DFT results

ScKTe2 in P6_3/mmc was studied in HSE06, where its theoretical VBM–CBM gap equals 1.62 eV. PbTi2O5 in Pmmn was studied in r2SCAN, where its theoretical VBM–CBM gap equals 2.74 eV. CoIrSc2 in Fm-3m was studied in HSE06, where its theoretical VBM–CBM gap equals 0.00 eV. Within AK13, 3R-MoSe2 in R3m (-3% uniaxial strain along [11-20], other dimensions held) is found to have a theoretical VBM–CBM gap of 1.33 eV. Experiment gives MoSe2 (R3m) an optical gap of 1.54 eV (nanostructure, 1 layer, photoluminescence). GaIn4P4As in I-4m2 (P = 1 GPa) was studied in HISS, where its theoretical VBM–CBM gap equals 1.80 eV. Within HSE06, SnCd4SiO8 in I-4 is found to have a theoretical VBM–CBM gap of 2.62 eV. Within DSH, In3TlK2Br6 in C2 is found to have a theoretical VBM–CBM gap of 3.59 eV. Ru6Nb3Ta in Amm2 was studied in r2SCAN, where its theoretical VBM–CBM gap equals 0.00 eV. Ni2CaP2 in Fmmm (same cell size and shape as SmNi2P2) was studied in HSE06, where its theoretical VBM–CBM gap equals 0.00 eV. BiLuO4 in P2/c was studied in ωB97X, where its theoretical VBM–CBM gap equals 6.71 eV. Within B3PW91, Ca2SrBaO2Te2 in P3m1 is found to have a theoretical VBM–CBM gap of 3.15 eV. 2H-NbS2 ((0001) biaxial strain, ε = +2.4%) was studied in r²SCAN+rVV10, where its theoretical VBM–CBM gap equals 0.00 eV. Experiment gives unstrained NbS2 (P63/mmc) a band gap of 0 eV (a metal, no gap). Zn3CdO2S2 in C2 (+2% biaxial strain in the (001) plane) was studied in HSE03, where its theoretical VBM–CBM gap equals 1.85 eV. Mg3NSb in Pm-3m (P = 10 GPa) was studied in TM, where its theoretical VBM–CBM gap equals 0.81 eV. Experiment gives Mg3NSb (Pm-3m) a smallest direct gap of 1.3 eV (film, 295 K, optical absorption onset). In2Au2S3Se in C2 was studied in HSE06, where its theoretical VBM–CBM gap equals 2.31 eV. CdZn2STe2 in Imm2 was studied in r2SCAN, where its theoretical VBM–CBM gap equals 1.17 eV. Within r2SCAN, BiNa2KBr6 in R3 is found to have a theoretical VBM–CBM gap of 4.02 eV. TiK2TeO6 in Fm-3m (same cell size and shape as K2HfTeO6) was studied in WC, where its theoretical VBM–CBM gap equals 0.74 eV. Within r²SCAN+D3(BJ), AuLa2LiO2Te2 in P-4m2 (+1.5% biaxial strain parallel to (001), zero out-of-plane strain) is found to have a theoretical VBM–CBM gap of 1.65 eV. Within PBEsol, Ru2YbSi2 in I4/mmm is found to have a theoretical VBM–CBM gap of 0.00 eV. LaIrSn3 in I4mm was studied in WC, where its theoretical VBM–CBM gap equals 0.00 eV. Within SCAN, TiHf2S3 in P-62c is found to have a theoretical VBM–CBM gap of 0.00 eV. Ba4CaSe5 in I4/mmm (on the lattice of Ba4CaTe5) was studied in rVV10, where its theoretical VBM–CBM gap equals 1.92 eV. TaAu in P4/nmm (4 + 4 superlattice) was studied in WC, where its theoretical VBM–CBM gap equals 0.00 eV. Within SCAN, Mo2YLaN6 in Pm (-2.4% axial strain in the [001] direction) is found to have a theoretical VBM–CBM gap of 1.56 eV. Within evGW0@r²SCAN, InKCl3 in R3 is found to have a theoretical VBM–CBM gap of 4.54 eV. B1-MoN in Fm-3m was studied in HSE06, where its theoretical VBM–CBM gap equals 0.00 eV. As measured, MoN (Fm-3m) has a band gap of 0 eV (B1, a metal, no gap). Cs3H2F in Immm was studied in DD-RSH-CAM+SOC, where its theoretical VBM–CBM gap equals 5.45 eV. AlIrRuHf in F-43m (-1% axial strain in the [111] direction) was studied in HSE06, where its theoretical VBM–CBM gap equals 0.53 eV. In5PAs4 in R3m was studied in optB88-vdW, where its theoretical VBM–CBM gap equals 0.00 eV. Within HSE06, FeAlSr6O2 in Fm-3m (-1.5% strain along [111], no Poisson relaxation) is found to have a theoretical VBM–CBM gap of 0.00 eV. tetragonal BaO2 in I4/mmm (-2% axial strain in the [100] direction) was studied in DD-r²SCANH, where its theoretical VBM–CBM gap equals 5.15 eV.